{"compound": "CaRu2GeAs", "space_group": "I4mm", "system": "+0.5% biaxial strain in the (100) plane", "method": "PET-OMat-S (machine-learned potential)", "volume per atom [Å³ per atom]": 19}
{"compound": "stannite BeCu2SnSe4", "method": "PET-OMat-S (machine-learned potential)", "volume per atom [Å³ per atom]": 22}
{"compound": "Br2 Ca1 Cl2 Li2", "space_group": "Cmmm", "method": "HSE", "volume per atom [Å³ per atom]": 24}
{"compound": "Cd1 S4 Te2 Zn5", "space_group": "Cm", "method": "r2SCAN+rVV10", "volume per atom [Å³ per atom]": 23}
{"compound": "Ba3 Ge1 O5", "space_group": "P-43m", "method": "MACE-MPA-0 (machine-learned potential)", "volume per atom [Å³ per atom]": 20}
{"compound": "Mg2LaAg", "space_group": "F-43m", "method": "optB86b-vdW", "volume per atom [Å³ per atom]": 24}
{"compound": "La4 O9 Sc2", "space_group": "P-3m1", "method": "MACE-MPA-0 (machine-learned potential)", "volume per atom [Å³ per atom]": 15}
{"compound": "K2CdGeCl6", "space_group": "R3", "method": "HSE", "volume per atom [Å³ per atom]": 28}
{"compound": "Cd3 Se1 Te5 Zn3", "space_group": "P3m1", "system": "under 1.5 GPa", "method": "r²SCAN", "volume per atom [Å³ per atom]": 30}
{"compound": "Cd4 O8 Si1 Sn1", "space_group": "F-43m", "method": "r²SCAN", "volume per atom [Å³ per atom]": 13}
{"compound": "ordered Cd0.5Mg0.5O", "space_group": "P4/mmm", "method": "MS2", "volume per atom [Å³ per atom]": 12}
{"compound": "Ba2 O7 P2", "space_group": "C2/m", "method": "MACE-MPA-0+D3(BJ) (machine-learned potential)", "volume per atom [Å³ per atom]": 17, "experiment": "Ba2 O7 P2 (Pnma): volume 16.33 Å³/atom (298 K, diffraction)"}
{"compound": "ScInAlN3", "space_group": "P3m1", "method": "DFT-LDA", "volume per atom [Å³ per atom]": 11}
{"compound": "Cu1 Pd2 V1", "space_group": "P4/mmm", "method": "DFT-LDA", "volume per atom [Å³ per atom]": 13}
{"compound": "wurtzite BP", "space_group": "P63mc", "method": "PBEsol+D3", "volume per atom [Å³ per atom]": 11, "experiment": "BP (F-43m): volume 11.68 Å³/atom (diffraction)"}
{"compound": "Al4 Ga1 N3 P2", "space_group": "C2", "method": "r²SCAN", "volume per atom [Å³ per atom]": 14}